With PBE, we obtain for Br2PPb2Rb (space group P-6m2) (+2% (0001) biaxial strain) an E_strained − E_unstrained of 3.759 meV/atom and an average of the two in-plane principal stresses (tension taken as positive) of 0.902 GPa. Calculations on ScGaN2 (space group R-3m) (+0.5% biaxial strain in the (0001) plane) with PBE yield a static dielectric constant κ of 55.6. Calculations on GePt2 (space group P6_3/mmc) with PBE yield a volume per atom of 16.0 Å^3/atom. With optB88-vdW, we obtain for Cr2NiO3 (space group P-3m1) an electronic density of states near the Fermi level (within about 0.4 eV) of 0.982 states/eV per atom and a maximum spin magnetic moment on a single atom of 3.001 μ_B. With PBEsol, we obtain for Ti4ZnGaC2 (space group P-6m2) a volume per atom of 13.4 Å^3/atom. Calculations on InN2Sc (space group Fd-3m) with MACE-MPA-0+D3(BJ) (machine-learned potential) yield a G_VRH of 113.6 GPa, an isotropic Young's modulus in the Voigt–Reuss–Hill (VRH) scheme of 283.1 GPa, a maximum phonon frequency at Γ (simulation cell) of 548.0 cm⁻¹, a total-energy difference E − E(ordered R-3m) of -5.808 meV/atom, a ν_VRH of 0.247 and a speed of sound (longitudinal, polycrystalline) of 7.168 km/s. With optB88-vdW, we obtain for O6SiSnZn2 (space group R3) a m_h* (harmonic average over directions) of 2.198 mₑ. Calculations on Mn6N2PdRu (space group P4/mmm) with PBEsol (remark: doubtful) yield a net magnetic moment μ of 1.18 Bohr magnetons per atom. With PBEsol, we obtain for As2Ca2OSr2 (space group Cmm2) (ε_biax = +2% in the (100) plane, all other strains zero) a m_h* (harmonic average over directions) of 0.335 mₑ, an E_strained − E_unstrained of 7.366 meV/atom and an average of the two in-plane principal stresses (tension taken as positive) of 2.374 GPa. When unstrained SiO2 (P42/mnm) is measured, the optical gap is 8.75 eV (single crystal, 290 K, optical absorption threshold). Calculations on coesite (silicon dioxide) (space group C2/c) (-4.5% (001) biaxial strain) with HSE06@PBE yield a calculated minimum direct energy gap of 8.128 eV. Calculations on FeNbTe3 (space group P2_1/m) (moments aligned ferromagnetically) with vdW-DF-cx yield a net magnetic moment μ of 0.35 Bohr magnetons per atom. Calculations on Br6MnNb (space group P-31m) with LDA (remark: doubtful: it includes the strain energy of another functional's geometry) yield a formation energy per atom of -1.06 eV/atom.